rMS-RPBEl gives Na2ScSbSe4 (space group P2/m) an energy of formation of -1.10 eV/atom.

SevenNet-l3i5 (machine-learned potential) gives AlCsSe2 (space group C2/c, no. 15) a shear modulus (Hill average) of 4.96 GPa, a Young's modulus (Hill average) of 12.83 GPa, a Poisson's ratio (Hill average) of 0.294, a longitudinal speed of sound in a polycrystal of 2.190 km/s, a transverse speed of sound in a polycrystal of 1.183 km/s and an elastic Debye temperature of 117.7 K.

MACE-MPA-0 (machine-learned potential) predicts that ZnAl5Ag12 (space group P-62m, no. 189) has an energy of formation of -0.08 eV/atom.

hybrid DFT (HSE06) gives NbLu2LiO6 (space group P2_1/c, no. 14) (biaxially strained by -0.8% in the (010) plane) a longest distance from Lu to its first shell of neighbours of 2.746 Å and a strain normal to the (010) plane of 0.479 %.

DFT (r2SCAN) gives PtCu2Te6 (space group P-31m) an energy of formation of -0.14 eV/atom.

DFT-PBEsol predicts that Zr2SiC (space group P6_3/mmc, no. 194) (+1% equibiaxial strain in (0001), other strain components zero) has a density of states within about 0.2 eV of the Fermi level of 0.359 states/eV per atom, an energy relative to the unstrained cell of 3.525 meV/atom and a mean in-plane stress, positive in tension of 3.543 GPa.

hybrid DFT (HSE06) gives GaZnTi6 (space group Pm-3, no. 200) a calculated band gap of 0.00 eV.

PBEsol+DMFT gives MoCs2Br5I (space group I4mm, no. 107) (biaxially strained by -2.25% in the (001) plane) a largest lasting moment of a d shell in the paramagnet of 1.907 μB and a largest instantaneous moment of a d shell of 2.358 μB.

PET-OMat-S (machine-learned potential) gives NiCo2Mn (space group P4/mmm, no. 123) an energy of formation of 0.01 eV/atom.

MACE-MPA-0 (machine-learned potential) predicts that α-PbO2 (space group Pbcn) (-2.4% uniaxial strain along [100]) has a volume of 14.4 Å³/atom. In experiments on unstrained PbO2 (Pbcn), the volume is 13.49 Å³/atom (diffraction).

r2SCAN-L predicts that Zr5S4 (space group I4/m, no. 87) (biaxially strained by +1.5% in the (001) plane) has a density of states within about 0.2 eV of the Fermi level of 0.745 states/eV per atom.

PBEsol+D3(BJ) predicts that C6H3Cl3 (space group C2/c, no. 15) (-2.4% equibiaxial strain in (001), other strain components zero) has a hole mass (harmonic mean over directions) of 1.991 m_e.

DFT-PBEsol predicts that PbBa3O5 (space group P-43m, no. 215) has a volume of 20.8 Å³/atom.

r2SCAN+rVV10 predicts that MnCrF6 (space group R-3, no. 148) (in the CrNiF6 lattice) has a calculated band gap of 0.00 eV.

PET-OMAD-S (machine-learned potential) predicts that ZnAgTe2 (space group Amm2, no. 38) has a shear modulus (Hill average) of 9.32 GPa, a Young's modulus (Hill average) of 26.30 GPa, a highest zone-centre vibration of the computed cell of 183.2 cm⁻¹, an energy relative to the I-42d order of -5.859 meV/atom, a Poisson's ratio (Hill average) of 0.411 and a longitudinal speed of sound in a polycrystal of 3.176 km/s.

HSE06+D3 predicts that C6H12Se2 (space group P-1, no. 2) (pressurized to 1.5 GPa) has a longest distance from C to its first shell of neighbours of 1.485 Å and a change in volume of -12.09 %.